Calculated properties

Ca₂Se₃Sn (#71) was studied in r2SCAN, where its cell volume per atom equals 26.8 Å3/atom.

Within rMS-RPBEl, B₆Nb₂W (#166) is found to have a cell volume per atom of 9.1 Å3/atom.

Within PBEsol, As₄BeGeSiZn (#82) is found to have a cell volume per atom of 20.5 Å3/atom.

GeSi (#69) (at 1 GPa) was studied in BEEF-vdW, where its cell volume per atom equals 23.0 Å3/atom.

AgZr₅ (#123) was studied in PBEsol, where its cell volume per atom equals 21.3 Å3/atom.

Within LDA, AsAuC₂Mo₄ (#187) is found to have a cell volume per atom of 13.1 Å3/atom.

Within optPBE-vdW, GeLi₂PbSeTe₃ (#8) is found to have a cell volume per atom of 30.2 Å3/atom.

Within HSE06, In₂Ru (#123) is found to have a cell volume per atom of 20.9 Å3/atom.

BaBr₂HgO₂Pb (#8) was studied in SevenNet-l3i5 (machine-learned potential), where its cell volume per atom equals 26.7 Å3/atom.

Within HSE06+D3, AlS (#194) (at 3 GPa) is found to have a cell volume per atom of 20.2 Å3/atom.

cubic CaSiO3 perovskite (Pm-3m) (+3% biaxial strain in the (110) plane) was studied in CHGNet 0.3.0+D3(BJ) (machine-learned potential), where its cell volume per atom equals 9.6 Å3/atom. In experiments on unstrained CaSiO3 (P-1), the volume is 13.36 Å³/atom (diffraction).

Pb₂SSeTe₂Zn₂ (#6) was studied in HSE06, where its cell volume per atom equals 29.1 Å3/atom.

Within PET-OMat-S (machine-learned potential), N₂Ni₃Si₄Sr₂Zn (#21) is found to have a cell volume per atom of 15.3 Å3/atom.

Within SevenNet-0 (machine-learned potential), BaGa₂Rh₃ (#191) is found to have a cell volume per atom of 19.0 Å3/atom.

Ba2LuAuO6 (Fm-3m) was studied in PET-MAD-S 1.6+D3(BJ) (machine-learned potential), where its cell volume per atom equals 14.3 Å3/atom.

N₂TaY (#166) was studied in PBEsol, where its cell volume per atom equals 11.9 Å3/atom.